Simulation summary

1. barium dioxide (space group Pa-3): LDA calculated band gap 2.33 eV
2. Ca-Ag-In compound CaAg2In (space group P4/mmm): HSE06 calculated band gap 0.00 eV
3. Mg-Ti-Ni compound MgTiNi4 (space group F-43m): PBEsol calculated band gap 0.00 eV
4. B2 cobalt monoaluminide, +3% biaxial strain in the (111) plane: PBEsol calculated band gap 0.00 eV [measured: unstrained CoAl (Pm-3m): band gap = 0 eV (metallic, no gap)]
5. zirconium titanium telluride ZrTiTe4 (space group P2/m), +2.4% biaxial strain in the (100) plane, other dimensions held: r2SCAN-L calculated band gap 0.00 eV
6. NiWO4 (space group P2/c), +3% biaxial strain in the (100) plane, other dimensions held: HSE06 (remark: not the ground state) calculated band gap 3.74 eV [measured: unstrained NiWO4 (wolframite, P2/c): band gap = 2.97 eV]
7. Sn2SSeTe2 (space group P3m1): HSEsol calculated band gap 0.00 eV
8. ZrAu (space group P4/nmm): rev-vdW-DF2 calculated band gap 0.00 eV
9. CdCo2P2 (space group I4/mmm), -0.75% biaxial strain in the (100) plane: HSE06 calculated band gap 0.00 eV
10. Zr3C2As (space group P63/mmc): PBEsol calculated band gap 0.00 eV
11. Ca-Rh-Zn compound CaRhZn2 (space group R3m): r²SCAN calculated band gap 0.00 eV
12. copper bismuth sulfide CuBiS2 (space group I-42d): HSE06 calculated band gap 1.10 eV [measured: CuBiS2 (Pnma): band gap = 1.65 eV]
13. zinc copper oxide ZnCu3O4 (space group Pm-3m): HSE06+D3(BJ) calculated band gap 0.00 eV
14. lithium copper titanium telluride LiCu3TiTe4 (space group P-43m), +4.5% biaxial strain in the (111) plane, other dimensions held: HSE06 calculated band gap 1.83 eV [measured: unstrained LiCu3TiTe4 (P-43m): band gap = 1.34 eV (powder, diffuse reflectance)]
15. Sc6SnSiO2 (space group Fm-3m): HSE06 calculated band gap 0.00 eV
16. ScAsSe3 (space group P21/m): DD-RSH-CAM calculated band gap 1.27 eV
17. GeSi3 (space group Cmcm), -2.25% biaxial strain in the (001) plane, other dimensions held: r2SCAN0 calculated band gap 1.60 eV
18. niobium molybdenum nitride NbMoN (space group P4/nmm): HISS calculated band gap 0.00 eV
19. RbH (space group P63/mmc): optB88-vdW calculated band gap 2.73 eV [measured: RbH (Fm-3m): band gap = 4.91 eV (powder, optical transmission)]
20. Au2Tl2I3Br5 (space group P1): SCAN+rVV10 calculated band gap 0.69 eV
21. magnesium zinc oxide Mg2Zn3O5 (space group I4/mmm): HSE06 calculated band gap 3.43 eV [measured: Zn0.6Mg0.4O (alloy, wurtzite, P63mc): optical gap = 4.35 eV (film, 298 K, approximate, excitonic absorption edge, barrier layers, optical transmittance)]
22. lanthanum aluminium oxide (space group Imma), on the lattice of YAlO3: r²SCAN calculated band gap 4.22 eV [measured: unstrained LaAlO3 (R-3c): band gap = 5.6 eV (single crystal, optical measurement)]
23. Cu2CdGeS2Se2 (space group Fmm2), -1.2% biaxial strain in the (001) plane: HSE06 calculated band gap 1.29 eV
24. hafnium(IV) oxide (space group Pa-3): HSE06 calculated band gap 5.55 eV [measured: HfO2 (phase not stated): band gap = 5.68 eV (approximate value)]